Simulation summary

## PrNi₅ intermetallic (P6/mmm)
r²SCAN results
sound velocity, longitudinal: 5.29 km s⁻¹
shear wave velocity: 2.79 km s⁻¹
Debye temp.: 386 K
experiment: Debye temperature = 230 K (hexagonal)

## hexagonal LaBr3 (P63/m), on the r2SCAN+rVV10 structure
LAK results
theoretical energy band gap: 3.88 eV
experiment: band gap = 5.3 eV

## A15 trichromium silicide
PBE0 results
remark: in the listed cell's axes, as a mean over any domains of the calculated R-3c structure
elastic stiffness c11: 179 GPa
elastic stiffness c12: 57.8 GPa
elastic stiffness c13: 57.8 GPa
elastic stiffness c33: 179 GPa
elastic stiffness c44: 85.0 GPa
elastic stiffness c66: 85.0 GPa
experiment: C11 = 416 GPa, C12 = 98.7 GPa, C44 = 129 GPa

## Cr₃B₄ (chromium boride) (Immm)
r²SCAN+D4 results
mean atomic volume: 8.0 Å^3/atom
experiment: volume = 8.20 Å³/atom (diffraction)

## half-Heusler TiCoSb (F-43m)
MS2 results
sound velocity, longitudinal: 5.94 km s⁻¹
shear wave velocity: 3.35 km s⁻¹
Debye temp.: 434 K
experiment: longitudinal speed of sound = 5.691 km/s (half-Heusler, ceramic), transverse speed of sound = 3.23 km/s (half-Heusler, ceramic), Debye temperature = 416 K (polycrystal, from elastic constants, from speeds of sound)

## hauerite (manganese disulfide) (Pa3̄)
GGA-PBE results
lattice parameter a: 5.995 angstrom
experiment: a = 6.083 Å (diffraction)

## spinel-type mercuric potassium cyanide
optB86b-vdW results
E_form: 0.01 eV atom⁻¹
experiment: formation enthalpy = -32.2 kJ/mol

## La3S4 (I-43d)
vdW-DF-cx results
isotropic modulus of rigidity: 37.7 GPa
Young's modulus of a randomly oriented polycrystal: 98.6 GPa
ν_iso: 0.307
elastic stiffness c11: 138 GPa
elastic stiffness c12: 58.6 GPa
elastic stiffness c13: 58.6 GPa

## zircon-type erbium orthophosphate
RPBE results
E_form: -2.84 eV atom⁻¹
experiment: formation enthalpy = -1985 kJ/mol (powder, 298 K, oxide-melt drop solution calorimetry)

## CrLiGe₂O₆ (P2₁/c)
B3LYP results
μ_spin(Cr): 2.40 μ_B
experiment: ordered moment = 2.33 μB (for Cr)

## pretulite (scandium orthophosphate)
r²SCAN, harmonic results
remark: without LO-TO splitting
ω_max(Γ): 1081 1/cm

## TiS3 (P21/m)
OFR2 results
lattice parameter a: 4.976 angstrom
length of lattice vector b: 3.387 angstrom
c lattice constant: 8.893 angstrom
lattice parameter β: 97.52 °
experiment: a = 4.968, b = 3.401, c = 8.81 Å (295 K, powder X-ray diffraction, on the paper's own axes)

## HfB₂O₅ (P2₁/c)
PBE0 results
mean atomic volume: 8.5 Å^3/atom

## BiCu3O2(SeO3)2Cl (Pmmn)
GGA-PBE results
remark: in its own antiferromagnetic order
net spin moment: 0.00 μB per atom

## Mg₃SrSiN₄ (I4₁/a)
r²SCAN results
mean atomic volume: 12.4 Å^3/atom
experiment: volume = 12.40 Å³/atom (293 K, diffraction)

## cubic double perovskite barium magnesium tungstate
vdW-DF2 results
remark: without LO-TO splitting
ω_max(Γ): 742 1/cm
experiment: highest zone-centre phonon = 813 cm⁻¹ (powder, Raman)